Computed values

formula & space group & case & method & remark & result & experiment \\
\hline
tetragonal Hg$_{3}$SeTe$_{2}$ (1 0 0) surface & I-4m2 & 4.5 Å film & r2SCAN & - & calculated band gap 1.2 eV & - \\
tetragonal Ga$_{3}$Nb & I4/mmm & - & WC & doubtful: it includes the strain energy of another functional's geometry & formation energy per atom -0.3 eV per atom & - \\
triclinic AuRbIBr$_{2}$ & P-1 & - & PBEsol & - & calculated width of the largest electronic gap close to E$_{F}$ 0.892 eV; calculated energy gap between occupied and unoccupied states 0.157 eV & - \\
monoclinic Ge$_{2}$SiN$_{4}$ & P2$_{1}$/m & carbon at the nitrogen position (site 3 of 4), 1 in 16 & SevenNet-0 (machine-learned potential) & - & substitution energy E$_{sub}$ 2.7 eV & - \\
orthorhombic Si$_{4}$CGe$_{3}$ & Amm2 & - & r2SCAN & - & electronic DOS in a window of about ±0.4 eV centered on the Fermi energy 0.105 states/eV per atom & - \\
trigonal Al$_{2}$GaPAs$_{2}$ & P3m1 & neutral lithium interstitial defect, 24-atom cell, from the pure elements & PET-MAD-S 1.6 (machine-learned potential) & - & formation energy -0.5 eV & - \\
rhombohedral Fe$_{2}$O$_{3}$ (0001) surface & R-3c & 8.8 Å film & PBEsol & - & mean nearest-neighbor separation 1.839 angstrom; vertical distance between the film's topmost and bottommost nuclei 7.523 angstrom; shortest nearest-neighbor distance 1.804 angstrom & - \\
monoclinic SnGe$_{2}$O$_{6}$ (0 0 1) surface & C2/c & 8.0 Å film & PBE & - & ionisation energy 7.0 eV & - \\
L12 NbCo3 & Pm-3m & (111) surface, 6.2 Å film & vdW-DF-cx & doubtful: it includes the strain energy of another functional's geometry & surface energy 3.3 J/m² & - \\
argutite (GeO$_{2}$) & - & - & LDA & doubtful: it includes the strain energy of another functional's geometry & formation energy per atom -2.0 eV per atom & formation enthalpy = -2.004 eV/atom (298.15 K) \\
rock-salt BiLu (0 0 1) surface & Fm-3m & 15.5 Å film & PBE & - & mean nearest-neighbor separation 3.063 angstrom; vertical distance between the film's topmost and bottommost nuclei 12.79 angstrom; shortest nearest-neighbor distance 2.995 angstrom & - \\
rhombohedral CaCN$_{2}$ (11-20) surface & R-3m & 9.3 Å film & PBE & - & ionisation energy 4.3 eV & - \\